ZnSO₄ (space group No. 216) by MACE-MPA-0 (machine-learned potential) -> volume 20.6 Å³ per atom [experiment: ZnSO4 (Pnma): volume = 11.48 Å³/atom (diffraction)]
W2NbGeSi5 (space group I4mm) by DFT (PBEsol) -> density of states within about 0.2 eV of the Fermi level 0.214 states/eV per atom
trigonal Se (space group No. 152) by PET-OMat-S (machine-learned potential) -> bulk modulus 8 GPa [experiment: bulk modulus = 9.1 GPa (hexagonal, 298 K)]
GaAlAsSb (space group No. 160) by DFT-LDA -> lattice constant a 4.141 Å, lattice constant c 20.34 Å, density 4.840 g/cm³, mean distance to the nearest neighbour 2.488 Å
WGeO₄ (space group No. 166) by PET-OMat-S (machine-learned potential) -> volume 30.2 Å³ per atom
BaSnP₂O₈ (space group No. 164) by DFT (PBEsol) (remark: doubtful) -> hole mass (harmonic mean over directions) 1.485 m_e
KNa3Ni4F12 (space group Pm) by PBE+U -> largest spin moment on one atom 1.830 μB
V₂Te₃ (space group No. 148), (0001) biaxial strain, ε = +1% by DFT (PBEsol) -> net magnetic moment 0.80 μB per atom
Nb5Si3 (space group I4/mcm), +3% biaxial strain in the (001) plane by DFT (PBE) -> density of states within about 0.4 eV of the Fermi level 0.460 states/eV per atom
Co₂Pd₂Fe (space group No. 160) by PET-OMat-S (machine-learned potential) -> lowest optical phonon at the zone centre (negative if imaginary) 39.95 cm⁻¹
LiAgF₄ (space group No. 14), +3% axial strain in the [100] direction by PBE+D3(BJ) (remark: doubtful) -> mean electron effective mass 3.39 electron masses
ZrNb3C4 (space group R-3m), +1% biaxial strain in the (0001) plane by DFT (PBEsol) -> strain normal to the (0001) plane -0.698 %
tetrataenite (NiFe), -1.5% axial strain in the [001] direction by CHGNet 0.3.0 (machine-learned potential) -> volume 11.2 Å³ per atom [experiment: unstrained NiFe (P4/mmm): volume = 11.49 Å³/atom (diffraction)]
W₂MoSi₆ (space group No. 21) by DFT (PBEsol) (remark: without LO-TO splitting) -> highest zone-center phonon frequency 422 cm⁻¹
monoclinic LiBO₂, (001) biaxial strain, ε = -1.5% by r2SCAN meta-GGA -> longest distance from Li to its first shell of neighbours 1.966 Å
HfTi₃ (space group No. 123) by PET-OMAD-S (machine-learned potential) -> volume 17.9 Å³ per atom
Sn₂GeSi₇ (space group No. 44) by DFT (PBEsol) -> elastic Debye temperature 410.9 K
CdIn2Se2Te2 (space group Ama2) by DFT (PBE) (remark: doubtful: the gap is so narrow that the bands may be inverted) -> mean electron effective mass 0.09 electron masses
BC2N (space group P2221), -2.4% biaxial strain in the (010) plane, other dimensions held by DFT (PBEsol) (remark: without LO-TO splitting) -> highest zone-center phonon frequency 1301 cm⁻¹
BiSbS₃ (space group No. 160), +1.5% axial strain in the [1-100] direction by MACE-MPA-0+D3(BJ) (machine-learned potential) -> energy relative to the unstrained cell 0.861 meV/atom, uniaxial stress, positive in tension 0.741 GPa
TaNbC2 (space group P4/mmm), at 2.5 GPa by r2SCAN meta-GGA -> calculated band gap 0.00 eV
Y₂InN₃ (space group No. 71) by PET-OMat-S+D3(BJ) (machine-learned potential) -> formation energy -1.25 eV per atom
Cs2CuInI6 (space group Fm-3m) by WC (remark: doubtful: it includes the strain energy of another functional's geometry) -> formation energy -1.11 eV per atom
Pb₅S₃Se₂ (space group No. 166) by WC -> volume 27.3 Å³ per atom
Ta₂Nb₂CrWN₆ (space group No. 174) by DFT-LDA (remark: doubtful) -> density of states within about 0.4 eV of the Fermi level 0.517 states/eV per atom
Cu₂InGaO₄ (space group No. 164) by MACE-MPA-0 (machine-learned potential) -> volume 12.9 Å³ per atom
Pb₈C₇Ge (space group No. 156) by rev-vdW-DF2 -> density of states within about 0.4 eV of the Fermi level 0.201 states/eV per atom
ScCd₂ (space group No. 191), 3 GPa by vdW-DF-cx -> density of states within about 0.2 eV of the Fermi level 0.699 states/eV per atom, mean Fermi velocity 5.004 10⁵ m/s
Ag3SnP7 (space group P21/m), +3% biaxial strain in the (001) plane, other dimensions held by DFT (PBEsol) -> hole mass (harmonic mean over directions) 0.619 m_e, energy relative to the unstrained cell 18.47 meV/atom, mean in-plane stress, positive in tension 4.709 GPa
MnLi₂Sn (space group No. 225) by PET-OMat-S (machine-learned potential) (remark: without LO-TO splitting) -> highest zone-center phonon frequency 359 cm⁻¹
WMo₃S₇Te (space group No. 156) by DFT-LDA (remark: doubtful: it includes the strain energy of another functional's geometry) -> formation energy -0.94 eV per atom
Ga₂NAs (space group No. 115) by PET-OMat-S (machine-learned potential) -> volume 17.1 Å³ per atom